Task: estimate the r²SCAN result for MgAl3 in I4/mmm (in the unit cell of VAl3) (remark: without LO-TO splitting).
Answer: top zone-centre optical mode 419 cm⁻¹

Q: What does r²SCAN give for Sr6ZrO8 in Fm-3m (at 6 GPa) (remark: without LO-TO splitting)?
A: The top zone-centre optical mode is 589 cm⁻¹.

Task: estimate the r²SCAN result for LaY3Fe4C4 in I4mm (remark: without LO-TO splitting).
Answer: top zone-centre optical mode 568 cm⁻¹

Q: What does PBEsol give for anti-CdI2-type Ti2O in P-3m1 (+1.5% shear strain between [11-20] and [1-100]) (remark: without LO-TO splitting)?
A: The top zone-centre optical mode is 507 cm⁻¹.

Q: What does PBEsol give for Ag2ThAu2Se4 in C2/m (remark: without LO-TO splitting)?
A: The top zone-centre optical mode is 182 cm⁻¹.

Task: estimate the PBEsol result for KCuCl2 in I-42d ((001)-plane biaxial strain: +0.75%) (remark: without LO-TO splitting).
Answer: top zone-centre optical mode 270 cm⁻¹

Q: What does MACE-MPA-0 (machine-learned potential) give for Ba3Au2Zn2As4 in P-3m1 (remark: without LO-TO splitting)?
A: The top zone-centre optical mode is 178 cm⁻¹.

Q: What does HSE06+D3(BJ) give for TaF4 in I4/mmm (-3% biaxial strain in the (001) plane, other dimensions held) (remark: without LO-TO splitting)?
A: The top zone-centre optical mode is 660 cm⁻¹.

Task: estimate the BEEF-vdW result for In3GaAs4 in P-4m2 (-0.75% biaxial strain in the (110) plane) (remark: without LO-TO splitting).
Answer: top zone-centre optical mode 230 cm⁻¹

Task: estimate the PET-MAD-S 1.6 (machine-learned potential) result for Na2CdThTe4 in P2/m (remark: without LO-TO splitting).
Answer: top zone-centre optical mode 168 cm⁻¹

Q: What does PBEsol give for NaGeN in P63mc (remark: without LO-TO splitting)?
A: The top zone-centre optical mode is 611 cm⁻¹.

Q: What does PBEsol give for GeSe2 in I41/amd (remark: without LO-TO splitting)?
A: The top zone-centre optical mode is 161 cm⁻¹.

Task: estimate the LDA result for CsCuSe in Cmcm (ε_[100] = -1.2%, uniaxial) (remark: without LO-TO splitting).
Answer: top zone-centre optical mode 348 cm⁻¹

Q: What does r²SCAN give for Mg4NbVAs6 in Cm (remark: without LO-TO splitting)?
A: The top zone-centre optical mode is 304 cm⁻¹.

Q: What does optB88-vdW give for Ba2ZrSnN4 in I-4 (remark: without LO-TO splitting)?
A: The top zone-centre optical mode is 707 cm⁻¹.

Q: What does MACE-MPA-0 (machine-learned potential) give for Sc3Se2S2 in C2/m (remark: without LO-TO splitting)?
A: The top zone-centre optical mode is 283 cm⁻¹.

Task: estimate the r²SCAN result for SnSbO2I in I4mm (remark: without LO-TO splitting).
Answer: top zone-centre optical mode 410 cm⁻¹

Q: What does r²SCAN give for AgZrTa in Cmme (remark: without LO-TO splitting)?
A: The top zone-centre optical mode is 174 cm⁻¹.

Q: What does LDA give for YAl2 (yttrium dialuminide) in P6/mmm ((0001)-plane biaxial strain: -2%) (remark: without LO-TO splitting)?
A: The top zone-centre optical mode is 404 cm⁻¹.

Task: estimate the r²SCAN result for AuIn5S4Se4 in P-42m (remark: without LO-TO splitting).
Answer: top zone-centre optical mode 319 cm⁻¹

Q: What does PET-OMat-S (machine-learned potential) give for TiIr7 in Fm-3m (under biaxial strain of +2% in the (001) plane, other dimensions fixed) (remark: without LO-TO splitting)?
A: The top zone-centre optical mode is 182 cm⁻¹.

Task: estimate the r²SCAN result for In4Sn2TeS in I-4 (remark: without LO-TO splitting).
Answer: top zone-centre optical mode 211 cm⁻¹

Q: What does PET-OMAD-S (machine-learned potential) give for LaTa2Ru3 in P4/mmm (remark: without LO-TO splitting)?
A: The top zone-centre optical mode is 219 cm⁻¹.

Task: estimate the PET-OMAD-S (machine-learned potential) result for ScHfCuZn in P4mm (remark: without LO-TO splitting).
Answer: top zone-centre optical mode 217 cm⁻¹

Q: What does PET-OMat-S (machine-learned potential) give for MgHfPd2 in Fm-3m ((111)-plane biaxial strain: +3%) (remark: without LO-TO splitting)?
A: The top zone-centre optical mode is 273 cm⁻¹.

Experimentally, Mg2GeO4 (Fd-3m) has a highest zone-centre phonon of 777 cm⁻¹ (powder, Raman).
Task: estimate the HSE06 result for γ-magnesium orthogermanate (remark: without LO-TO splitting).
Answer: top zone-centre optical mode 783 cm⁻¹

Task: estimate the PET-MAD-S 1.6 (machine-learned potential) result for FrScS2 in P63/mmc (remark: without LO-TO splitting).
Answer: top zone-centre optical mode 361 cm⁻¹

Q: What does r²SCAN give for Ta3W2Nb in P4/mmm (remark: without LO-TO splitting)?
A: The top zone-centre optical mode is 209 cm⁻¹.

In the lab, unstrained ZnO (P63mc) shows a highest zone-centre phonon of 551.7 cm⁻¹ (single crystal, 10 K, inelastic neutron scattering).
Task: estimate the PBEsol result for zincite (zinc oxide) (under biaxial strain of -3% in the (10-10) plane, other dimensions fixed) (remark: without LO-TO splitting).
Answer: top zone-centre optical mode 570 cm⁻¹

Q: What does HSE06 give for LaMoN3 in Ama2 (remark: without LO-TO splitting)?
A: The top zone-centre optical mode is 963 cm⁻¹.

Q: What does PBEsol give for MgCd2Zn2O5 in R3m ((10-10)-plane biaxial strain: -2%) (remark: without LO-TO splitting)?
A: The top zone-centre optical mode is 617 cm⁻¹.

Task: estimate the PBEsol result for Ag3CuIn2 in Pm (remark: without LO-TO splitting).
Answer: top zone-centre optical mode 180 cm⁻¹